First-principles data

At the r²SCAN+rVV10 level, Cs2Sc4S5 (P-1) shows a volume per atom of 32 Å³/atom.
At the r²SCAN+rVV10 level, Rb2BaO2 (P-3m1, no. 164) shows a volume per atom of 24 Å³/atom.
According to r2SCAN, Ti5Ge4 (P63/mcm, no. 193) has a volume per atom of 16 Å³/atom.
According to LDA, Zr5Sn4 (P63/mcm, no. 193) has a volume per atom of 21 Å³/atom.
At the r2SCAN level, SrIrO4 (I41/a, no. 88) shows a volume per atom of 15 Å³/atom.
At the r²SCANh level, NaAg16Hg6RuSi8O32 (C2) shows a volume per atom of 14 Å³/atom.
According to r2SCAN, TlTaF6 (Ia-3, no. 206) has a volume per atom of 18 Å³/atom.
According to r2SCAN, HfGe4O10 (Pbcn, no. 60) has a volume per atom of 10 Å³/atom.
According to r²SCAN+rVV10, B3AsO6 (P213, no. 198) has a volume per atom of 17 Å³/atom.
According to HSE06+D3, W2O5(SO4) (P21/c, no. 14) has a volume per atom of 13 Å³/atom.
At the r²SCAN+rVV10 level, Ba2Y2Bi3 (R-3m) shows a volume per atom of 41 Å³/atom.
According to HSE06, Ba4Zr3TiO12 (I4mm) has a volume per atom of 14 Å³/atom.
At the r2SCAN level, KCr4S8 (R-3m) shows a volume per atom of 23 Å³/atom.
At the r2SCAN level, Ca11MgGa8Al3Si12AsN36 (P1, no. 1) shows a volume per atom of 12 Å³/atom.
According to r²SCAN+rVV10, selenious anhydride (P212121, no. 19) has a volume per atom of 14 Å³/atom. Measurements on SeO2 (P42/mbc) find a volume of 14.75 Å³/atom (286 K, diffraction).
At the r2SCAN level, WMo3BC3 (P-6m2, no. 187) shows a volume per atom of 11 Å³/atom.
According to r²SCAN+rVV10, Ge2Se3S (P42/nmc, no. 137) has a volume per atom of 25 Å³/atom.
At the r²SCAN+rVV10 level, Ba2InSb2F (P212121) shows a volume per atom of 32 Å³/atom.
According to HSE06+D3, BiGaF8 (P-1) has a volume per atom of 14 Å³/atom.
According to r²SCAN+rVV10, Ag (Cmmm) has a volume per atom of 18 Å³/atom. In experiments on Ag (Fm-3m), the volume is 16.87 Å³/atom (diffraction).
At the r²SCAN+rVV10 level, Cs2La3BiTe4 (Cmmm) shows a volume per atom of 41 Å³/atom.
According to r2SCAN, Ca8As2S5 (C2/m, no. 12) has a volume per atom of 25 Å³/atom.
According to r²SCAN+rVV10, wurtzite BeSe (P63mc) has a volume per atom of 17 Å³/atom.
According to r²SCAN+rVV10, NaSnP (R3m, no. 160) has a volume per atom of 26 Å³/atom.
At the rev-vdW-DF2 level, Zn8Sb15IF64 (Cm) shows a volume per atom of 15 Å³/atom.
According to r2SCAN, Ti9Pt2C8 (R-3m, no. 166) has a volume per atom of 11 Å³/atom.
According to r2SCAN, SrAg4Bi3MnCr15O56 (P1, no. 1) has a volume per atom of 15 Å³/atom.
At the r²SCAN+U level, Mg3CdV4F16 (Immm) shows a volume per atom of 12 Å³/atom.
At the r²SCAN+rVV10 level, MgAl2Sb2Te (Imm2, no. 44) shows a volume per atom of 31 Å³/atom.
According to r2SCAN, CsScIr5Si2 (P4/mmm, no. 123) has a volume per atom of 20 Å³/atom.
At the PBEsol level, K4GaNbN4 (Pban) shows a volume per atom of 18 Å³/atom.
At the PBEsol level, TaV2Ge2C2 (P-3m1, no. 164) shows a volume per atom of 13 Å³/atom.